HfGeO4 (space group Cmmm), (010) surface, 10.0 Å film; PBEsol (remark: doubtful: it includes the strain energy of another functional's geometry); surface formation energy: 1.4 J/m2
CsCl-type AlSc(110), 7.1 Å thin film; PBEsol; vacuum work function: 4.0 eV
Ti (space group Fm-3m); PBEsol; average volume per atom: 17 Å³/atom [expt.: Ti (P63/mmc): volume = 17.66 Å³/atom (diffraction)]
WMo2Se3Te3, sheet; PBE; maximum zone-centre phonon frequency ω_max of the modelled cell: 306.8 cm^-1